BaAs3 (space group P2_1/c), (010) facet, 7.8 Å slab | HSE06 (remark: doubtful: the gap is so narrow that the bands may be crossed or inverted) | calculated band-gap energy 0.1 eV
CaFeCoC2 (space group I-4m2) | LDA | calculated band-gap energy 0.0 eV
Y2Mn2Ga2B (space group C2/m) | TASK | calculated band-gap energy 0.0 eV
Sc3Zr (space group P4/mmm), (110) facet, 11.3 Å slab | HSE06 | calculated band-gap energy 0.0 eV
FeNiTe (space group P-3m1), two-dimensional crystal, thickness 1 layer | HSE06+D3(BJ) | calculated band-gap energy 0.0 eV
Ga4AlP5 (space group R3m), (11-20) facet, 3.8 Å slab | HSEsol | calculated band-gap energy 2.7 eV
CoI3 (space group R-3), two-dimensional crystal, thickness 1 layer | HSE06 | calculated band-gap energy 1.9 eV
Co2NiGa3 (space group P4/mmm), (110) facet, 5.9 Å slab | r²SCAN+rVV10 | calculated band-gap energy 0.0 eV
CoAuSn4 (space group R-3m), (11-20) surface, 13.4 Å film | HSEsol | calculated band-gap energy 0.0 eV
CeCoGe3 (space group I4mm), (100) facet, 10.6 Å slab | optPBE-vdW | calculated band-gap energy 0.0 eV; vs lab value: bulk CeCoGe3 (I4mm): band gap = 0 eV (a metal, no gap)
Ti3FeRh2 (space group P4/mmm), (110) facet, 4.1 Å slab | HISS | calculated band-gap energy 0.0 eV
tetragonal zirconium trialuminide, (100) facet, 8.0 Å slab | PBEsol | calculated band-gap energy 0.0 eV; vs lab value: bulk ZrAl3 (tetragonal, I4/mmm): band gap = 0 eV (a metal, no gap)
Sc2AsS (space group R-3m), (10-10) facet, 10.8 Å slab | LDA | calculated band-gap energy 0.0 eV
VSiTe (space group P4/nmm), sheet, 2 layers | HSE06+D3(BJ) | calculated band-gap energy 0.0 eV
NbPt3, slab cut parallel to the (100) plane, around 9 angstroms thick, outermost platinum swapped out for nickel | HSE03 | calculated band-gap energy 0.0 eV
TaSn2 (space group I4/mcm), (101) facet, 6.5 Å slab | HSE06 | calculated band-gap energy 0.0 eV
Y6CoBr10 (space group P-1) | optB88-vdW (remark: doubtful: the gap is so narrow that the bands may be crossed or inverted) | calculated band-gap energy 0.1 eV
Bi2Te2S (space group C2/m) | B3LYP | calculated band-gap energy 1.0 eV; vs lab value: Bi2Te2S (R-3m): band gap = 0.22 eV (polycrystal, from the Seebeck coefficient against temperature)
ZnSnSCl2 (space group Cmcm) | GW (G0W0@r²SCAN) | calculated band-gap energy 3.6 eV
1T'-WTe2 (space group P21/m), sheet, 2 layers | rVV10 | calculated band-gap energy 0.0 eV; vs lab value: WTe2 (1T' monolayer, Pmn21): band gap = 0.06 eV (monolayer, film, doped, ARPES)
SrNbNO2 (space group I4cm) | HSE06 | calculated band-gap energy 2.8 eV; vs lab value: SrNbNO2 (alloy, I4/mcm): band gap = 1.9 eV (optical absorption edge)
MgCuAs (space group P3m1) | HSE12s | calculated band-gap energy 0.0 eV
Mg3Cd2HgTe6 (space group Cm) | HSE06 | calculated band-gap energy 1.8 eV
HfPd2Au6, (100) film, about 12 Å thick (on the ordered crystal's own axes) | HSE06 | calculated band-gap energy 0.0 eV